Calculated properties

crystal, space group, system, theory, remark, result, lab value
monoclinic BeMg₃Te₄, "Cm, no. 8", "-1.5% [010] uniaxial strain, lateral dimensions fixed", SCAN+rVV10, -, strain energy E_s 1.450 meV/atom; uniaxial stress (tension positive) -1.017 GPa, -
Mg2ZnO3, Immm, at 2 GPa, HSE06 hybrid DFT, -, calculated direct band gap 5.466 eV, -
tetragonal GaLiS₄Zn₂, "I-42m, no. 121", -, DFT (PBEsol), -, static k value 8.4, -
orthorhombic PtSSi, "Pca2₁, no. 29", -, DFT (PBEsol), -, formation energy per atom -0.83 eV/atom, -
orthorhombic Ni₂Ta, "Cmmm, no. 65", -, DFT (PBEsol), -, formation energy per atom -0.17 eV/atom, -
cubic InMgNiPd, "F-43m, no. 216", -, DFT (PBEsol), -, mean density of states in a window of roughly ±0.2 eV centred on E_F 0.492 states/eV per atom; Fermi-surface average of v_F 7.138 10⁵ m/s; Voigt–Reuss–Hill shear modulus 33.15 GPa; Young's modulus (Voigt–Reuss–Hill average) 91.25 GPa; elastic constant C11 134.4 GPa; elastic constant C12 117.4 GPa, -
tetragonal molybdenum monoboride, "I4₁/amd, no. 141", (100)-plane biaxial strain: -0.8%, MACE-MPA-0 (machine-learned potential), -, average volume per atom 10.3 Å3/atom, unstrained MoB (I41/amd): volume 10.23 Å³/atom (diffraction)
rock-salt NaBr, Fm-3m, at 3 GPa, PBEsol+D3(BJ), -, calculated direct band gap 4.737 eV, NaBr (Fm-3m) at ambient pressure: optical gap 6.7 eV (lowest absorption peak)
hexagonal AsC₂SiTa₄, "P-6m2, no. 187", -, DFT (PBEsol), -, mean density of states in a window of roughly ±0.2 eV centred on E_F 0.283 states/eV per atom; Voigt–Reuss–Hill shear modulus 135.8 GPa; Young's modulus (Voigt–Reuss–Hill average) 342.5 GPa; elastic constant C11 362.1 GPa; elastic constant C12 146.2 GPa; elastic constant C13 189.4 GPa, -
rhombohedral CaGaIrZn, "R3m, no. 160", -, PET-OMAD-S (machine-learned potential), -, average volume per atom 20.3 Å3/atom, -
tetragonal AsLiSr, "P4/nmm, no. 129", -, r2SCAN meta-GGA, -, calculated energy gap 1.23 eV, -
hexagonal CN₄Zr₅, "P-6m2, no. 187", at the lattice parameters of Nb₅CN₄, DFT (PBEsol), -, mean density of states in a window of roughly ±0.2 eV centred on E_F 0.550 states/eV per atom, -
tetragonal Ga₄Ti₂Zr, "I4/mmm, no. 139", -, DFT-LDA, -, mean density of states in a window of roughly ±0.2 eV centred on E_F 0.711 states/eV per atom, -
tetragonal CMgNi₂Rh, "P4/mmm, no. 123", at the lattice parameters of MgCoNi₂C, AM05, -, mean density of states in a window of roughly ±0.2 eV centred on E_F 0.431 states/eV per atom; largest atomic spin magnetic moment 0.000 μ_B, -
tetragonal CaLa₂OSn, "P4/mmm, no. 123", -, SevenNet-l3i5 (machine-learned potential), without LO-TO splitting, ω_max(Γ) 257 cm-1, -
BeZn4S5, I-4m2, +2.4% biaxial strain in the (001) plane, PET-OMAD-S+D3(BJ) (machine-learned potential), without LO-TO splitting, ω_max(Γ) 553 cm-1, -
tetragonal GeNb₂SiTi₂, "P4mm, no. 99", -, DFT (PBEsol), -, average volume per atom 15.7 Å3/atom, -
monoclinic HfSi₆TaV, "P2, no. 3", -, DFT (PBEsol), -, calculated energy gap 0.00 eV, -
orthorhombic ordered CaS₀.₂Se₀.₈, "Immm, no. 71", -, DFT (PBEsol), -, calculated energy gap 1.88 eV, -
orthorhombic CoMgZr, "Cmcm, no. 63", under 3 GPa pressure, DFT-LDA, -, average volume per atom 17.0 Å3/atom, -
orthorhombic silver antimony diselenide, "Pnma, no. 62", at the lattice parameters of AgSbS₂, DFT (PBEsol), without LO-TO splitting, ω_max(Γ) 254 cm-1, -
Ba2ZnCuAl6, R-3m, -, rev-vdW-DF2, -, mean density of states in a window of roughly ±0.2 eV centred on E_F 0.500 states/eV per atom, -
tetragonal HgSe₄SiTl₂, "I-42m, no. 121", "(100) biaxial strain, ε_∥ = +3%, ε_⊥ = 0", r2SCAN meta-GGA, -, calculated direct band gap 1.388 eV, -
tetragonal BiNa₃Se₄, "I-42m, no. 121", -, DFT (PBEsol), -, elastic constant C44 3.84 GPa, -